Computed values

orthorhombic tin antimonide in Pmna, -3% biaxial strain in the (001) plane; PBEsol; lattice constant a 5.821 Å; lattice constant b 11.41 Å; lattice constant c 3.231 Å; density 7.446 g/cm³; mean distance to the nearest neighbour 2.973 Å; shortest distance from Sn to its first shell of neighbours 2.950 Å [expt.: unstrained SnSb (B1, Fm-3m): density = 6.94 g/cm³]
trigonal lithium hexafluoromanganate(IV) in P-3m1; PBE+U; lattice constant a 8.649 Å; lattice constant c 4.479 Å [expt.: a = 8.42, c = 4.59 Å (diffraction)]
rhombohedral K2ClBr in R-3m; PBEsol; lattice constant a 4.503 Å; lattice constant c 22.12 Å; density 2.482 g/cm³; mean distance to the nearest neighbour 3.162 Å; shortest distance from Br to its first shell of neighbours 3.239 Å; longest distance from Br to its first shell of neighbours 3.239 Å
monoclinic CuAl3 in C2/m, +2.4% uniaxial strain along [100]; PBEsol; lattice constant a 9.196 Å; lattice constant b 2.774 Å; lattice constant c 4.744 Å; density 4.052 g/cm³; mean distance to the nearest neighbour 2.662 Å; shortest distance from Cu to its first shell of neighbours 2.642 Å
orthorhombic Lu2FeCoC2 in Pmmm, +2.4% biaxial strain in the (100) plane; PBEsol; lattice constant a 3.518 Å; lattice constant b 3.690 Å; lattice constant c 6.655 Å; density 9.394 g/cm³; mean distance to the nearest neighbour 2.012 Å; shortest distance from Fe to its first shell of neighbours 1.845 Å
rhombohedral InGaNAs in R3m; PBEsol; lattice constant a 3.381 Å; lattice constant c 18.99 Å; density 7.247 g/cm³; mean distance to the nearest neighbour 2.381 Å
rhombohedral Mg2Zn3S4Se in R3m, +3% uniaxial strain along [11-20]; PBE; lattice constant a 3.949 Å; lattice constant c 48.40 Å; density 3.375 g/cm³; mean distance to the nearest neighbour 2.401 Å; shortest distance from S to its first shell of neighbours 2.358 Å; longest distance from S to its first shell of neighbours 2.471 Å
Fe2PtNi in Pmmm, -0.8% biaxial strain in the (010) plane; PBEsol; lattice constant a 2.588 Å; lattice constant b 3.649 Å; lattice constant c 5.107 Å; density 12.58 g/cm³; mean distance to the nearest neighbour 2.471 Å; shortest distance from Pt to its first shell of neighbours 2.553 Å
hexagonal Au2AgSn in P-6m2, +0.8% biaxial strain in the (0001) plane; r²SCAN; lattice constant a 4.293 Å; lattice constant c 5.500 Å; density 11.74 g/cm³; mean distance to the nearest neighbour 2.775 Å; shortest distance from Sn to its first shell of neighbours 2.843 Å; longest distance from Sn to its first shell of neighbours 2.843 Å
CoNi2Cu2 in R3m, -0.5% biaxial strain in the (0001) plane; PBE; lattice constant a 2.495 Å; lattice constant c 31.17 Å; density 8.993 g/cm³; mean distance to the nearest neighbour 2.480 Å; shortest distance from Ni to its first shell of neighbours 2.458 Å; longest distance from Ni to its first shell of neighbours 2.535 Å
rhombohedral RuNi in R-3m, +1% biaxial strain in the (0001) plane; PBE; lattice constant a 2.646 Å; lattice constant c 12.54 Å; density 10.47 g/cm³; mean distance to the nearest neighbour 2.589 Å; shortest distance from Ru to its first shell of neighbours 2.589 Å; longest distance from Ru to its first shell of neighbours 2.646 Å
wurtzite gallium(III) arsenide, +0.75% uniaxial strain along [0001]; PBEsol; lattice constant a 4.005 Å; lattice constant c 6.657 Å; density 5.194 g/cm³; mean distance to the nearest neighbour 2.463 Å; shortest distance from As to its first shell of neighbours 2.463 Å; longest distance from As to its first shell of neighbours 2.482 Å [expt.: unstrained GaAs (F-43m): density = 5.3165 g/cm³ (300 K); unstrained GaAs (P63mc): a = 3.989, c = 6.564 Å (powder)]
Ta2Nb2Mo2C3 in C2/m; PBEsol; lattice constant a 11.06 Å; lattice constant b 3.081 Å; lattice constant c 7.149 Å; density 10.84 g/cm³; mean distance to the nearest neighbour 2.137 Å; β of the conventional cell 102.8 °
CeTe in Fm-3m; PBEsol; lattice constant a 6.233 Å; density 7.345 g/cm³; mean distance to the nearest neighbour 3.116 Å [expt.: a = 6.35 Å (rock-salt)]
W3Ge2Si4 in Fmm2, +1.2% uniaxial strain along [010]; PBEsol; lattice constant a 4.579 Å; lattice constant b 13.92 Å; lattice constant c 7.931 Å; density 10.63 g/cm³; mean distance to the nearest neighbour 2.613 Å; shortest distance from W to its first shell of neighbours 2.614 Å
cubic Sr2HfTiO6 in Fm-3m; PBEsol; lattice constant a 7.988 Å; density 6.485 g/cm³; mean distance to the nearest neighbour 2.133 Å
orthorhombic nickel monogermanide; PBE; lattice constant a 5.401 Å; lattice constant b 3.479 Å; lattice constant c 5.849 Å; density 7.938 g/cm³; mean distance to the nearest neighbour 2.355 Å; shortest distance from Ni to its first shell of neighbours 2.355 Å [expt.: a = 5.381, b = 3.428, c = 5.811 Å (on the paper's own axes)]
orthorhombic Zn6B2C3O3 in Pmm2, at 12 GPa; PBE; lattice constant a 2.979 Å; lattice constant b 6.358 Å; lattice constant c 7.537 Å; density 5.792 g/cm³; mean distance to the nearest neighbour 1.739 Å; shortest distance from C to its first shell of neighbours 1.419 Å
tetragonal TaWMo2Si8 in I-4m2; PBE; lattice constant a 4.577 Å; lattice constant c 15.92 Å; density 7.781 g/cm³; mean distance to the nearest neighbour 2.636 Å; shortest distance from Mo to its first shell of neighbours 2.636 Å; longest distance from Mo to its first shell of neighbours 2.669 Å
VMo2Si6 in Fmmm, +3% biaxial strain in the (100) plane; PBE; lattice constant a 4.479 Å; lattice constant b 8.091 Å; lattice constant c 13.95 Å; density 5.404 g/cm³; mean distance to the nearest neighbour 2.604 Å; shortest distance from V to its first shell of neighbours 2.605 Å
rhombohedral Zr2CN in R-3m; PBEsol; lattice constant a 3.263 Å; lattice constant c 15.98 Å; density 7.052 g/cm³; mean distance to the nearest neighbour 2.304 Å
tetragonal WMoO6 in P4cc, -2.4% biaxial strain in the (001) plane; PBEsol; lattice constant a 5.075 Å; lattice constant c 8.068 Å; density 6.006 g/cm³; mean distance to the nearest neighbour 1.804 Å; shortest distance from W to its first shell of neighbours 1.744 Å; longest distance from W to its first shell of neighbours 1.887 Å
tetragonal MnAu2 in I4/mmm, +1.6% biaxial strain in the (001) plane; PBEsol; lattice constant a 3.392 Å; lattice constant c 8.486 Å; density 15.27 g/cm³; mean distance to the nearest neighbour 2.757 Å; shortest distance from Au to its first shell of neighbours 2.752 Å; longest distance from Au to its first shell of neighbours 2.867 Å [expt.: unstrained MnAu2 (C11b, I4/mmm): a = 3.359, c = 8.746 Å; unstrained MnAu2 (body-centred tetragonal, I4/mmm): density = 15.33 g/cm³ (powder, Debye-Scherrer X-ray diffraction)]
orthorhombic IrCu2Al3 in Fmm2, at 6 GPa; r²SCAN; lattice constant a 4.561 Å; lattice constant b 8.218 Å; lattice constant c 8.457 Å; density 8.386 g/cm³; mean distance to the nearest neighbour 2.393 Å; shortest distance from Cu to its first shell of neighbours 2.281 Å